Q: What does HSEsol give for HfCu3Se2S2 (space group No. 35) (remark: doubtful: it relaxed to a cell whose proportions differ from the given one's by over 8%)?
A: The mean atomic volume is 22 Å³/atom.

Q: What does hybrid DFT (HSE06) give for CsInSe2 (space group C2/c) (remark: doubtful: it relaxed to a cell whose proportions differ from the given one's by over 8%)?
A: The mean atomic volume is 40 Å³/atom.

In experiments on MgS (Fm-3m), the volume is 17.61 Å³/atom (diffraction).
Q: What does DFT (r2SCAN) give for MgS (space group No. 160)?
A: The mean atomic volume is 23 Å³/atom.

Task: estimate the PET-MAD-S 1.6 (machine-learned potential) result for In5GaAs3PSb2 (space group No. 1) (+2.4% biaxial strain in the (010) plane).
Answer: mean atomic volume 30 Å³/atom

Q: What does DFT-PBEsol give for Y2PtAg (space group No. 38)?
A: The mean atomic volume is 22 Å³/atom.

Task: estimate the PET-OMat-S (machine-learned potential) result for IrAgSn4 (space group No. 123).
Answer: mean atomic volume 24 Å³/atom

Task: estimate the DFT-PBEsol result for In3Al3N5As (space group No. 156).
Answer: mean atomic volume 15 Å³/atom

Q: What does r2SCAN-L give for NbNi4 (space group I4/m)?
A: The mean atomic volume is 12 Å³/atom.